orthorhombic ordered Mg₀.₅Hg₀.₅Te (Aem2, #39); DFT-LDA; volume: 33.2 Å³ per atom
SrEuAg2Cu2Ge4 (C222); HSE06 hybrid DFT; calculated band gap: 0.00 eV
hexagonal Ni₃TiGe₂ (P6₃/mmc, #194); PBEsol+DMFT; largest lasting moment of a d shell in the paramagnet: 0.164 μB; largest instantaneous moment of a d shell: 1.638 μB; mass enhancement of the quasiparticles: 1.273
hexagonal La₂RbTlO₄ (P6̄m2, #187); r2SCAN meta-GGA; volume: 19.5 Å³ per atom
Cr3AgS8 (C2/m); HSE06 hybrid DFT; largest spin moment on one atom: 2.977 μB
rhombohedral AlGaIn₅P₇ (R3m, #160), (0001)-plane biaxial strain: -2.4%; HSE06 hybrid DFT; calculated smallest direct gap: 1.592 eV
orthorhombic Au₄Pd (Immm, #71); DFT (PBEsol); formation energy: -0.06 eV per atom
tetragonal PtV₇ (I4/mmm, #139); MACE-MPA-0 (machine-learned potential); elastic constant C44: 58.25 GPa; Poisson's ratio (Hill average): 0.366; longitudinal speed of sound in a polycrystal: 5.917 km/s; transverse speed of sound in a polycrystal: 2.721 km/s; elastic Debye temperature: 382.8 K
trigonal VTi₂SSe₅ (P3m1, #156), using the Hf₂VSSe₅ cell parameters; MS2; density of states within about 0.2 eV of the Fermi level: 0.289 states/eV per atom; spin polarisation near the Fermi level: 57.57 %; largest spin moment on one atom: 1.461 μB
monoclinic Ti₈Si₂C₃N (Cm, #8); HSE06 hybrid DFT; density of states within about 0.4 eV of the Fermi level: 0.322 states/eV per atom
hexagonal Al₃Co₂Nb₃ (P6̄2m, #189); PBEsol+SOC; calculated band gap: 0.00 eV
monoclinic In₃La₆PSe₂ (C2/m, #12); MACE-MPA-0 (machine-learned potential); lowest optical phonon at the zone centre (negative if imaginary): 37.38 cm⁻¹
triclinic C₁₂H₁₀Cl₂ZnN₂O₄ (P1̄, #2); r2SCAN+D3(BJ); volume: 10.3 Å³ per atom
rhombohedral Sr₂PI (R3̄m, #166), using the Sr₂AsI cell parameters; r2SCAN meta-GGA; elastic constant C33: 41.94 GPa; elastic constant C44: 15.58 GPa; Poisson's ratio (Hill average): 0.221; longitudinal speed of sound in a polycrystal: 3.630 km/s; transverse speed of sound in a polycrystal: 2.173 km/s; elastic Debye temperature: 216.4 K
orthorhombic Ge₄H₁₁NO₂Te (Pmn2₁, #31); HSE06+D3(BJ); calculated band gap: 3.72 eV
MgCuZn2Se4 (I-42m), -1% uniaxial strain along [100]; r2SCAN meta-GGA; volume: 23.0 Å³ per atom
orthorhombic CuMnY₂Si₄ (Amm2, #38), using the La₂MnCuSi₄ cell parameters; r2SCAN meta-GGA; density of states within about 0.2 eV of the Fermi level: 0.395 states/eV per atom; spin polarisation near the Fermi level: -29.06 %; largest spin moment on one atom: 2.436 μB
trigonal TlScSe₂O₈ (P3̄m1, #164), using the ScTlS₂O₈ cell parameters; DD-RSH-CAM; calculated smallest direct gap: 7.607 eV
monoclinic BiNa₆K₆P₃ (Cm, #8); PET-MAD-S 1.6 (machine-learned potential); volume: 30.8 Å³ per atom
wurtzite InSb (P63mc); PBEsol+D3; volume: 33.7 Å³ per atom [experiment: InSb (F-43m): volume 34.12 Å³/atom (diffraction)]
tetragonal Mo₄Ti (I4/m, #87); r2SCAN meta-GGA; volume: 15.6 Å³ per atom
trigonal Hg₃Mg₃Se₂Te₄ (P3m1, #156); DFT (PBEsol) (remark: without LO-TO splitting); highest zone-center phonon frequency: 294 cm⁻¹
tetragonal H₄Pb₂CuO₄Br₂ (P4mm, #99); GW (G₀W₀@r2SCAN); calculated band gap: 3.13 eV
rhombohedral Nb₅TaC₆ (R32, #155); DFT-LDA (remark: doubtful: it includes the strain energy of another functional's geometry); formation energy: -0.43 eV per atom